Simulation summary

Crystal & Space group & System & Method & Remark & Result & experiment \\
\hline
Al1 Hf4 N4 & I4/m, tetragonal & under 4 GPa pressure & GGA-PBEsol & - & density of states within about 0.2 eV of the Fermi level 0.402 states/eV per atom & - \\
Mo1 Te4 V1 & P6̄m2, hexagonal & - & rVV10 & - & largest spin moment on one atom 1.008 μB & - \\
In3GaN2Sb2 & C2/m & - & r²SCAN+SOC & - & volume 20.2 Å³ per atom & - \\
Hf1 Mo3 Nb2 & P4/mmm, tetragonal & - & GGA-PBEsol & - & volume 16.7 Å³ per atom & - \\
Ag2 S3 Sc2 Se1 & C2, monoclinic & +2% equibiaxial strain in (001) & r²SCAN & - & calculated smallest direct gap 2.307 eV & - \\
Pb1 Pt1 Zr1 & F4̄3m, cubic & - & GLLB-SC & - & hole mass (harmonic mean over directions) 0.301 m_e & - \\
barium zinc oxide (BaZnO₂) & Cmcm, orthorhombic & - & AM05 & - & volume 15.3 Å³ per atom & BaZnO2 (P3121): volume 17.00 Å³/atom (diffraction) \\
Al2NP & R3m & -3% biaxial strain in the (0001) plane & GGA-PBEsol & - & energy relative to the unstrained cell 17.61 meV/atom; mean in-plane stress, positive in tension -6.001 GPa & - \\
Au1 Br3 Cs4 & Cmmm, orthorhombic & - & HSE06 & - & lattice constant a 10.44 Å; lattice constant b 14.75 Å; lattice constant c 5.213 Å; density 4.005 g/cm³; mean distance to the nearest neighbour 3.678 Å & - \\
Be4 O1 Se3 & Amm2, orthorhombic & - & r²SCAN+D3(BJ) & - & volume 14.6 Å³ per atom & - \\
As1 Ga4 P1 Sb2 & Pmm2, orthorhombic & +1.5% uniaxial deformation along [010], cell otherwise fixed & B3PW91 & - & calculated band gap 0.97 eV & - \\
Al1 Pd2 Zn1 & P4/mmm, tetragonal & - & PET-OMat-S (machine-learned potential) & - & lowest optical phonon at the zone centre (negative if imaginary) 96.84 cm⁻¹ & - \\
Ca1 Se2 Zn1 & R3̄m, rhombohedral & - & WC & doubtful & mean electron mass 0.32 electron masses & - \\
Ag2 Ge1 Sn1 Te4 & Fmm2, orthorhombic & - & PBEsol+D3(BJ) & doubtful: it includes the strain energy of another functional's geometry & energy of formation 0.08 eV per atom & - \\
Bi1 S2 Se2 Tl2 Y1 & P2/m, monoclinic & - & LAK & - & energy of mixing from YTl2BiS4 and YTl2BiSe4 in the P2/m structure 3.587 meV/atom & - \\
Cu1 Sr2 & Pnnm, orthorhombic & - & GGA-PBEsol & - & energy of formation 0.05 eV per atom & - \\
Al1 B1 N2 & Cm, monoclinic & +1% equibiaxial strain in (100), other strain components zero & MN15 & - & calculated smallest direct gap 6.301 eV & - \\
D1a MoNi₄ & - & - & HSE12 & - & volume 11.2 Å³ per atom & volume 11.66 Å³/atom (diffraction) \\
L12 Ni₃Mn & - & lattice parameters set to Ni₃Pd values & HSE06 & - & net moment 1.50 μB per atom & unstrained Ni3Mn (Cu3Au type (L1_2), Pm-3m): saturation moment per atom 1.02 μB \\
NbW3MoC5 & P3m1 & - & PET-OMat-S (machine-learned potential) & - & bulk modulus 346 GPa & - \\
Al1 In1 Mg1 Se4 & I4̄, tetragonal & - & BLYP & - & mean electron mass 0.21 electron masses & - \\
ordered SrSe₀.₂₅Te₀.₇₅ & Cmmm, orthorhombic & - & PET-OMAD-S (machine-learned potential) & without LO-TO splitting & top optical phonon 157 cm⁻¹ & - \\
Ge1 Pt1 Sr1 Zn2 & I4mm, tetragonal & lattice parameters set to SrMg₂PtGe values & r²SCAN & - & resistivity at 300 K 30.5 μΩ cm & - \\
As3 Bi5 Sb1 Se3 & Cm, monoclinic & - & BEEF-vdW & - & density of states within about 0.4 eV of the Fermi level 0.465 states/eV per atom & - \\
Hf3 S6 Ta1 Te2 & C2/m, monoclinic & - & rVV10 & - & density of states within about 0.4 eV of the Fermi level 0.369 states/eV per atom; highest zone-centre vibration of the computed cell 309.4 cm⁻¹ & - \\
R-diniobium pentoxide & C2/m, monoclinic & ε_[001] = -2%, uniaxial & r²SCAN & - & longest distance from Nb to its first shell of neighbours 2.209 Å; mean transverse strain 0.350 % & - \\
Sc2ZnIn & P4/mmm & - & LDA (VWN) & - & calculated band gap 0.00 eV & - \\
YPd6Al & P4/mmm & - & optB88-vdW & doubtful: it includes the strain energy of another functional's geometry & energy of formation -0.72 eV per atom & - \\
Ir1 P1 Te1 & P2₁3, cubic & - & TASK & - & hole mass (harmonic mean over directions) 0.333 m_e & - \\
Al8 Ir2 Rh1 Ti1 & P4/mmm, tetragonal & - & GGA-PBEsol & - & energy of formation -0.46 eV per atom & - \\
F2 O6 P2 S1 & P3̄, trigonal & - & rVV10 & - & energy of formation -1.70 eV per atom & - \\
YZn2Al2 & I4/mmm & - & HSE06 & - & energy of formation -0.44 eV per atom & - \\